crystal	space group	system	theory	remark	result	measured
Ru2Sb3	R-3c	-	PBEsol	doubtful: the cell is unstable against strain in DFT	c11 111.0 GPa; c12 175.0 GPa; c13 111.7 GPa; c33 172.9 GPa; c44 77.35 GPa	-
Hf3Zr6Ti3Fe2Se4	P31m	-	r2SCAN+rVV10	-	DOS within ~0.4 eV of E_F 0.713 states/eV per atom	-
IrRh7	Fm-3m	-	HSE06	-	formation enthalpy 0.00 eV atom⁻¹	-
MgRuIn	Amm2	(001) biaxial strain, ε = -1.2%	r2SCAN	-	E_strain 3.607 meV/atom; average in-plane stress (tensile positive) -2.912 GPa	-
C14H8Se2	P21/c	lattice parameters set to C14H8S2 values	r2SCAN+D3(BJ)	-	reciprocal of the direction-averaged inverse hole effective mass 4.225 m_e; G_H 7.12 GPa; Hill-averaged Young's modulus 18.81 GPa; polycrystalline Poisson's ratio ν (Hill average) 0.322	-
Ba2SrAl2SnO9	P-3m1	(0001)-plane biaxial strain: +2.25%, cell clamped out of plane	TM	-	DOS within ~0.4 eV of E_F 0.707 states/eV per atom	-
fluorite-type PtSn2	-	shear strain of +4.5% between the [110] and [001] directions	BEEF-vdW	-	DOS within ~0.2 eV of E_F 0.389 states/eV per atom; average v_F 8.644 10⁵ m/s; E_strain 3.874 meV/atom; shear stress 1.051 GPa	-
LiTaPt2	P4/mmm	-	TM	doubtful	average v_F 5.926 10⁵ m/s	-
MnFeCo4Ga2	R-3m	R-3m configuration, 50% heteroatomic pairs	r2SCAN	-	formation enthalpy -0.23 eV atom⁻¹	-
CrAl4	I4/m	AFM, alternating (001) planes	PBEsol	-	net magnetization 0.00 μB/atom	-
Cs2NaCoC6N6	Fm-3m	-	rSCAN	-	formation enthalpy -0.28 eV atom⁻¹	-
CdCoAl4O8	F-43m	-	r2SCAN+rVV10	-	reciprocal of the direction-averaged inverse hole effective mass 4.394 m_e; largest single-site spin moment (m_max) 2.553 μB	-
CH7Ga3O	P-1	-	r2SCAN+D3(BJ)	without LO-TO splitting	highest-frequency Γ mode without LO–TO splitting 2184 cm^-1	-
Ge2H4O2SSe	Pc	-	rVV10	-	formation enthalpy -0.28 eV atom⁻¹	-
Ca3Sn2GeF18	R32	-	vdW-DF2	-	m_e* 0.72 m_e	-
Pd3NiAu2	P4/mmm	AFM, alternating (110) planes	PBEsol	-	average volume per atom 14.7 Å3/atom	-
TiMoCo3Al3	P-4m2	-	HSE06	doubtful: it includes the strain energy of another functional's geometry	formation enthalpy -0.08 eV atom⁻¹	-
Sr6FeCoC8	P-1	-	PBEsol+DMFT	-	max. long-lived d moment (PM state) 1.098 μB; max. instantaneous d moment 1.786 μB; effective mass enhancement 2.294	-
ZrVCu2Ga4	P4mm	uniaxially strained by +1.5% along [100]	HSE06	-	DOS within ~0.2 eV of E_F 0.390 states/eV per atom; E_strain 1.599 meV/atom; tension-positive uniaxial stress 2.189 GPa	-
Mo4Zr	I4/m	lattice parameters set to Ta4Zr values	WC	-	DOS within ~0.2 eV of E_F 0.676 states/eV per atom	-
CrV2WN4	P-6m2	uniaxially strained by +3% along [0001]	r2SCAN	-	lattice constant a 2.759 Å; cell parameter along the c axis 10.99 Å; ρ_calc 9.021 g/cm³; average distance from each atom to its closest neighbor 2.093 Å; shortest V nearest-neighbour distance 2.066 Å; longest V–neighbour distance in the first coordination sphere 2.129 Å	-
NaLiZnS2	P3m1	lattice parameters set to NaLiZnSe2 values	TPSSh	-	theoretical E_g (direct) 2.428 eV	unstrained NaLiZnS2 (alloy, P-3m1): band gap 3.41 eV (UV-Vis transmission)
Cs3NbO4	I-42m	lattice parameters set to Rb3NbO4 values	HSE06	-	average distance from each atom to its closest neighbor 2.206 Å; mean Cs-site bond distance (CN = 4) 2.824 Å	-
Sc6Ru4CuAu	I4/mmm	-	r2SCAN-L	-	DOS within ~0.4 eV of E_F 0.497 states/eV per atom	-
HoCo3B2	P6/mmm	-	PBEsol+SOC	-	net magnetization 0.64 μB/atom	saturation moment per atom 1.627 μB (magnetization at 4.2 K up to 7 T)
Mg3LuAl2N3O3	C2/m	-	AM05	doubtful: it includes the strain energy of another functional's geometry	formation enthalpy -2.02 eV atom⁻¹	-
WZrSiGe3	C2	-	PET-OMat-S (machine-learned potential)	-	softest optical mode frequency at q = 0 (negative if unstable) 93.25 cm^-1	-
Ba2IrCuAl4	Amm2	(100) biaxial strain, ε = +2.4%	r2SCAN	-	lattice constant a 7.198 Å; lattice parameter b 4.336 Å; cell parameter along the c axis 12.64 Å; ρ_calc 5.372 g/cm³; average distance from each atom to its closest neighbor 2.711 Å; shortest Ir nearest-neighbour distance 2.524 Å	-
C6H18BGaO	P21/c	at 0.5 GPa	revPBE0	-	theoretical E_g (direct) 7.865 eV	-
FePO4	I41/a	at a pressure of 6 GPa	HSE06	-	theoretical electronic band gap 3.23 eV	-
beta-HgS	F-43m	-	r2SCAN	-	average volume per atom 26.2 Å3/atom	volume 25.05 Å³/atom (diffraction)
RbHg2ScTe4	I222	-	PBEsol	-	transverse acoustic velocity v_T in polycrystalline form 1.000 km s⁻¹; Debye temperature from elastic constants 100.0 K	-